crystal; symmetry; functional; result
SmAuBi2; P4/nmm; the Hubbard-I limit (on PBEsol, with multiplets scaled to measurement); "f ion's valence in the Hubbard-I limit 3; energy to bring an electron from the filled bands into the f shell, in the Hubbard-I limit 0.7 eV"
EuTeS3; R3c; the Hubbard-I limit (on PBEsol, with multiplets scaled to measurement); f ion's valence in the Hubbard-I limit 2
CePt5Al2; I4/mmm; the Hubbard-I limit (on PBEsol, with multiplets scaled to measurement); "f ion's valence in the Hubbard-I limit 3; energy to bring an electron from the filled bands into the f shell, in the Hubbard-I limit 4.6 eV"
orthorhombic perovskite EuHfO3; -; the Hubbard-I limit (on PBEsol, with multiplets scaled to measurement); f ion's valence in the Hubbard-I limit 2
TmAgTe2; P3m1; the Hubbard-I limit (on PBEsol, with multiplets scaled to measurement); "f ion's valence in the Hubbard-I limit 3; energy to bring an electron from the filled bands into the f shell, in the Hubbard-I limit 1.9 eV"